Within r2SCAN+D3(BJ), TaWS3Te in P3m1 (+3% uniaxial strain along [1-100]) (remark: without LO-TO splitting) is found to have a highest zone-center phonon of 396 cm⁻¹.

trigonal HfTiSn₂C₄ in No. 156 was studied in PET-OMat-S (machine-learned potential) (remark: without LO-TO splitting), where its highest zone-center phonon equals 686 cm⁻¹.

Within PBEsol, tetragonal Ta₄MoC₄ in No. 87 (remark: without LO-TO splitting) is found to have a highest zone-center phonon of 743 cm⁻¹.

Within r²SCAN, orthorhombic Ca₃SiO in No. 74 (biaxially strained by -2% in the (001) plane) (remark: without LO-TO splitting) is found to have a highest zone-center phonon of 427 cm⁻¹.

scheelite ZrGeO₄ (biaxially strained by -1.6% in the (100) plane) was studied in PBEsol (remark: without LO-TO splitting), where its highest zone-center phonon equals 783 cm⁻¹. Measurements on unstrained ZrGeO4 (I41/a) find a highest zone-centre phonon of 802 cm⁻¹ (powder, Raman spectroscopy).

WSnS2Te2 in C2 was studied in PBEsol (remark: without LO-TO splitting), where its highest zone-center phonon equals 467 cm⁻¹.

Within r²SCAN, MgCuZnCdSe4 in I-4 (remark: without LO-TO splitting) is found to have a highest zone-center phonon of 279 cm⁻¹.

cubic Ba₂ZnSeO₆ in No. 225 was studied in vdW-DF3-opt1 (remark: without LO-TO splitting), where its highest zone-center phonon equals 591 cm⁻¹.

Within HSE06, orthorhombic WSnO₄ in No. 52 (biaxially strained by +0.75% in the (100) plane) (remark: doubtful: the cell may not be fully relaxed; without LO-TO splitting) is found to have a highest zone-center phonon of 999 cm⁻¹. As measured, unstrained WSnO4 (Pnna) has a highest zone-centre phonon of 778 cm⁻¹ (powder, micro-Raman spectroscopy).

Within PBEsol, monoclinic Ag₂Ga₂S₃Te in No. 5 (biaxially strained by +3% in the (001) plane) (remark: without LO-TO splitting) is found to have a highest zone-center phonon of 315 cm⁻¹.

Ba2Rh2Zn in R-3m (-2.4% biaxial strain in the (0001) plane) was studied in PBEsol (remark: doubtful: the cells may differ in a second way, such as a distortion that only some of them made, so their differences needn't come from the stated change; without LO-TO splitting), where its highest zone-center phonon equals 227 cm⁻¹.

rhombohedral In₄AlN₂As₃ in No. 160 (same cell size and shape as Ga₄AlN₂As₃) was studied in PBEsol (remark: without LO-TO splitting), where its highest zone-center phonon equals 605 cm⁻¹.

Within r²SCAN, trigonal PbCd₂STe₂ in No. 156 (remark: without LO-TO splitting) is found to have a highest zone-center phonon of 237 cm⁻¹.

monoclinic RbAgF₅ in No. 12 was studied in r²SCAN (remark: without LO-TO splitting), where its highest zone-center phonon equals 609 cm⁻¹.

orthorhombic Ti₂P₂TeSe in No. 44 was studied in PBEsol (remark: without LO-TO splitting), where its highest zone-center phonon equals 362 cm⁻¹.

trigonal CsPbAlCl₆ in No. 149 was studied in r²SCAN (remark: without LO-TO splitting), where its highest zone-center phonon equals 331 cm⁻¹.